Computed values

ordered Sr0.2Ca0.8O (C2/m), -0.8% (001) biaxial strain by PBEsol → strain-induced change in total energy 1.350 meV atom⁻¹, mean in-plane stress σ∥ (positive = tensile) -1.931 GPa
PbHfSr4O8 (P2/m), under +2.25% shear between [001] and [010] by r2SCAN → lowest optical phonon frequency at Γ (imaginary shown as negative) 32.03 cm-1, average high-frequency dielectric constant 3.957, directionally averaged long-wavelength refractive index 1.989
PdRuTi4 (P4/mmm) by r2SCAN → (ρλ)_c 17.04 10⁻¹⁶ Ω m²
TiCs2Se3 (Cmcm) by MACE-MPA-0+D3(BJ) (machine-learned potential) → compression modulus 23 GPa
SnNi6Hf (P-6m2) by PBEsol → electrical resistivity at 300 K 26 μΩ cm
Co3IrGeSi3 (R3) by PET-OMat-S (machine-learned potential) → enthalpy of formation -0.5 eV/atom
NbLi3S3Te (R3m), -1% (0001) biaxial strain by PBEsol → lowest optical phonon frequency at Γ (imaginary shown as negative) 55.45 cm-1, average high-frequency dielectric constant 3.649, directionally averaged long-wavelength refractive index 1.910, birefringence Δn (ne − no) 0.109
PtSeBr2 (P21/m) by r2SCAN+rVV10 → directionally averaged hole effective mass (harmonic mean) 1.108 m₀
Cu2MnSiS4 (Pmn21) by PBEsol → max. Γ phonon freq. (computed cell) 503.7 cm-1, maximum spin magnetic moment on a single atom 4.045 μB; vs measured: ordered moment = 4.1 μB (for Mn, 2 K, neutron powder diffraction)
TaTiBa2O6 (Fm-3m) by r2SCAN → volumetric mass density 7.492 g/cm3, avg. NN distance rNN 2.189 angstrom, lattice parameter a 8.100 angstrom, mean Ti-site bond distance (CN = 6) 2.032 angstrom
ordered AlAs0.8Sb0.2 (I-4), ε_[001] = -1.6%, uniaxial by PET-MAD-S 1.6 (machine-learned potential) → atomic volume 24 Å^3/atom
AgAlSe2 (R-3m) by DD-RSH-CAM → computed band gap 2.0 eV; vs measured: AgAlSe2 (chalcopyrite, I-42d): band gap = 2.55 eV
Mn3BeSe4 (Cm) by PBEsol → polycrystalline longitudinal sound velocity 3.939 km s⁻¹, shear sound speed (polycrystalline) 1.830 km s⁻¹, Debye temperature from elastic constants 221.6 K
Hg4SSeTe2 (P-42m) by PBEsol+D3(BJ) (remark: doubtful: it includes the strain energy of another functional's geometry) → enthalpy of formation -0.1 eV/atom
CdHgC4N4Se4 (I-4) by PBEsol → average high-frequency dielectric constant 3.693, directionally averaged long-wavelength refractive index 1.922, birefringence Δn (ne − no) -0.083
CaMg5As4 (P-3m1) by MACE-MPA-0 (machine-learned potential) → enthalpy of formation -0.8 eV/atom
V2TiC2 (R-3m) by r2SCAN (remark: without LO-TO splitting) → highest optical phonon frequency at Γ 671 cm-1
Al4CuIr (I422) by r2SCAN → (ρλ)_c 16.24 10⁻¹⁶ Ω m²
ordered Ba0.5Ca0.5AgSn (Imm2), -2.25% (100) biaxial strain by r2SCAN → lattice parameter a 4.999 angstrom, b-axis lattice constant 7.768 angstrom, cell parameter along the c axis 8.277 angstrom, volumetric mass density 6.515 g/cm3, avg. NN distance rNN 2.975 angstrom, smallest first-neighbour distance of tin 2.817 angstrom
ZnPt2ScLa (I-4m2) by PET-OMAD-S (machine-learned potential) → atomic volume 20 Å^3/atom
titanium trialuminide (Pmmm) by PBEsol (remark: without LO-TO splitting) → highest optical phonon frequency at Γ 334 cm-1
Cs2SeF2Cl4 (I4/mmm), ε_[110] = +1.5%, uniaxial by r2SCAN+SOC → atomic volume 29 Å^3/atom
Cd4MgS4Se (R3m), +0.8% biaxial strain in the (11-20) plane by DSH → computed direct band gap 2.295 eV
ZnLi4N2 (R-3m) by HSE06 → computed direct band gap 3.099 eV
Ga4B2As3Sb3 (P3m1), +0.5% (0001) biaxial strain by r2SCAN → strain along the (0001) plane normal -0.188 %
ZnCdGeSe4 (I-4), ε_[100] = -2.4%, uniaxial by PBEsol → strain-induced change in total energy 1.257 meV atom⁻¹, σ (uniaxial, tension positive) -0.647 GPa
NaRbPH (P3m1) by WC → lowest optical phonon frequency at Γ (imaginary shown as negative) 86.31 cm-1
OsRb2O2F4 (C2/m) by r2SCAN+D3(BJ)-ATM → CBM effective mass 4.51 m₀
ordered In0.25Al0.75As0.75Sb0.25 (P3m1) by PBEsol → compression modulus 62 GPa
ordered Sc0.25Ga0.25Al0.5N (P3m1), ε_[0001] = -1%, uniaxial by mBEEF → atomic volume 12 Å^3/atom
NiPtRu2 (Pmm2) by rSCAN (remark: doubtful: it includes the strain energy of another functional's geometry) → enthalpy of formation 0.0 eV/atom
Mn2MgSe2Te (Imm2), with the lattice vectors of MgZn2Se2Te by r2SCAN → lowest optical phonon frequency at Γ (imaginary shown as negative) 44.58 cm-1